{"compound": "ScInGa2O6", "space_group": "P-3m1", "system": "(10-10) surface, 8.6 Å film", "method": "DFT-PBE", "calculated minimum direct energy gap [eV]": 1.936}
{"compound": "potassium hydride (KH)", "space_group": "Fm-3m", "system": "(110) surface plane, 4.0-Å-thick slab", "method": "DFT-PBEsol", "surface energy γ [J m⁻²]": 0.29}
{"compound": "MoWTe4", "space_group": "P-6m2", "system": "neutral W antisite on the Te site (W_Te) (next to 3 W), 24 atoms/cell", "method": "rev-vdW-DF2", "remark": "doubtful", "total spin moment m_s of the cell [μB]": 0.176, "maximum spin magnetic moment on a single atom [μB]": 0.042}
{"compound": "A15 Ti3Ir", "space_group": "Pm-3n", "method": "DFT (LDA)", "density of states within about 0.4 eV of the Fermi energy [states/eV per atom]": 1.333}
{"compound": "calcium iodide (CaI2)", "space_group": "Pnnm", "system": "(001) surface plane, 6.8-Å-thick slab", "method": "DFT (r2SCAN)", "conduction band minimum below the vacuum level [eV]": 2.17}
{"compound": "Sc3In2N5", "space_group": "R-3m", "system": "Al-on-In substitution (Al_In), substituted fraction x = 1/6", "method": "SevenNet-0+D3(BJ) (machine-learned potential)", "energy of substitution [eV]": -2.51}
{"compound": "cubic SrF2", "space_group": "Fm-3m", "method": "PBE+D4", "remark": "doubtful: it includes the strain energy of another functional's geometry", "E_form [eV atom⁻¹]": -3.98, "experiment": "formation enthalpy -1214 kJ/mol (298 K)"}
{"compound": "MoW3Ge4Si4", "space_group": "I4mm", "system": "In-on-Si substitution (In_Si) (next to 5 Ge, 1 Mo and 4 W), In doping level: 25%", "method": "DFT-PBEsol", "density of states within about 0.4 eV of the Fermi energy [states/eV per atom]": 0.269}
{"compound": "IrPdGe (100) surface", "space_group": "P4/nmm", "system": "3.9-Å-thick slab", "method": "DFT (r2SCAN)", "remark": "doubtful: it includes the strain energy of another functional's geometry", "surface energy γ [J m⁻²]": 1.58}
{"compound": "Cd2Mn3Te5", "space_group": "Cm", "system": "Sb-on-Te substitution (Sb_Te) (site 4 of 5), substituted fraction x = 1/15", "method": "DFT (r2SCAN)", "remark": "not the ground state", "total spin moment m_s of the cell [μB]": 44, "maximum spin magnetic moment on a single atom [μB]": 4.432}
{"compound": "HfReS2Se2", "space_group": "P-6m2", "system": "neutral S antisite on the Se site (S_Se), 24-atom supercell, elemental reference states", "method": "LAK", "remark": "doubtful: it includes the strain energy of another functional's geometry", "E_f [eV]": -0.83}
{"compound": "RhNiAs", "space_group": "P4/nmm", "system": "neutral As antisite on the Rh site (As_Rh), 24 atoms/cell", "method": "DFT-PBEsol", "average outward displacement of the defect's nearest neighbors [Å]": 0.037, "largest host-atom relaxation distance [Å]": 0.157}
{"compound": "Y3Th", "space_group": "Pm-3m", "method": "DFT (r2SCAN)", "density ρ [g cm⁻³]": 6.332, "mean nearest-neighbour distance [Å]": 3.589, "a-axis lattice constant [Å]": 5.076, "average distance from Th to its 12 nearest neighbors [Å]": 3.589, "average distance from Y to its 12 nearest neighbors [Å]": 3.589}
{"compound": "VCr2O6", "space_group": "P42/mnm", "system": "Nb-on-vanadium substitution (Nb_V), substituted fraction x = 1/4", "method": "DFT-PBEsol", "total spin moment m_s of the cell [μB]": 20, "maximum spin magnetic moment on a single atom [μB]": 2.278}
{"compound": "MgCdZn2O4 (010) surface", "space_group": "Amm2", "system": "4.0-Å-thick slab", "method": "DFT-PBE", "mean nearest-neighbour distance [Å]": 1.959, "z_max − z_min of the slab's atomic positions [Å]": 2.829, "minimum nearest-neighbour distance [Å]": 1.935}
{"compound": "Mo2Te3S", "space_group": "Cm", "method": "DFT (r2SCAN)", "calculated minimum direct energy gap [eV]": 1.087}
{"compound": "HfGeSi4N8", "space_group": "Pm", "method": "DFT-PBEsol", "E_form [eV atom⁻¹]": -0.99}
{"compound": "AlBN2", "space_group": "R3m", "system": "(11-20) surface, 7.1 Å film", "method": "DFT-PBEsol", "surface energy γ [J m⁻²]": 1.41}
{"compound": "zinc telluride (ZnTe)", "system": "(10-10)-oriented film, thickness ≈ 11 Å, Se substituted for the outermost Te", "method": "WC", "ionization energy [eV]": 5.40}
{"compound": "GeSi2", "space_group": "Imm2", "system": "(010) surface, 5.9 Å film, hydrogen-capped", "method": "DFT-PBE", "calculated E_gap [eV]": 1.52}
{"compound": "alpha-PtO2", "space_group": "P-3m1", "method": "GLLB-SC", "electron band mass [m0]": 1.05}
{"compound": "Mg2Si", "space_group": "Fm-3m", "method": "DFT-PBEsol", "a-axis lattice constant [Å]": 6.324, "density ρ [g cm⁻³]": 2.014, "mean nearest-neighbour distance [Å]": 2.738, "minimum nearest-neighbour distance [Å]": 2.738, "experiment": "a = 6.351 Å, density 1.94 g/cm³ (fluorite, 293 K)"}
{"compound": "In4Se3S", "space_group": "P3m1", "system": "I-on-Se substitution (I_Se) (site 1 of 3), substituted fraction x = 1/12", "method": "r2SCAN+D3(BJ)", "remark": "doubtful: it includes the strain energy of another functional's geometry", "energy of substitution [eV]": 1.26}
{"compound": "MgZnO2 (11-20) surface", "space_group": "P3m1", "system": "4.9-Å-thick slab", "method": "DFT-PBEsol", "mean nearest-neighbour distance [Å]": 1.905, "z_max − z_min of the slab's atomic positions [Å]": 3.301, "minimum nearest-neighbour distance [Å]": 1.866}
{"compound": "PZT 50/50 (Pb2ZrTiO6)", "space_group": "Pmm2", "system": "Bi-on-Pb substitution (Bi_Pb), Bi doping level: 25%", "method": "DFT-PBEsol", "total spin moment m_s of the cell [μB]": 0.954, "maximum spin magnetic moment on a single atom [μB]": 0.379}
{"compound": "PtNi3 (100) surface", "space_group": "C2/m", "system": "4.2-Å-thick slab", "method": "DFT-PBEsol", "work function [eV]": 5.29}
{"compound": "α-GeSe", "space_group": "Pnma", "system": "sheet, 1 layer", "method": "HSE06@PBE", "conduction band minimum below the vacuum level [eV]": 3.17, "experiment": "GeSe (Pnma): electron affinity 4.27 eV (ionisation energy less the band gap)"}
{"compound": "cadmium telluride (CdTe)", "space_group": "C2", "system": "Bi-on-Cd substitution (Bi_Cd) (site 2 of 2), -1.5% (10-10) epitaxial strain, dopant fraction 1/12", "method": "DFT-PBE", "remark": "doubtful", "a-axis lattice constant [Å]": 8.164, "lattice volume change on a per-atom basis [%]": -0.268}
{"compound": "diamond cubic silicon", "method": "DFT-PBE", "bulk modulus B [GPa]": 89, "experiment": "bulk modulus 97.9 GPa (298 K, adiabatic, Voigt-Reuss-Hill average)"}
{"compound": "willemite-II silicon nitride", "system": "neutral N monovacancy (V_N), 28 atoms/cell", "method": "DFT-PBEsol", "total spin moment m_s of the cell [μB]": 0.999, "maximum spin magnetic moment on a single atom [μB]": 0.092}
{"compound": "Sn3Ge3Si4", "space_group": "R3m", "system": "P-on-Si substitution (P_Si) (site 1 of 4), P doping level: 25%", "method": "DFT (r2SCAN)", "remark": "doubtful", "density of states within about 0.4 eV of the Fermi energy [states/eV per atom]": 0.256}
{"compound": "r-boron nitride", "system": "freestanding sheet, 2-layer slab", "method": "DFT (LDA)", "cleavage energy [J m⁻²]": 0.16}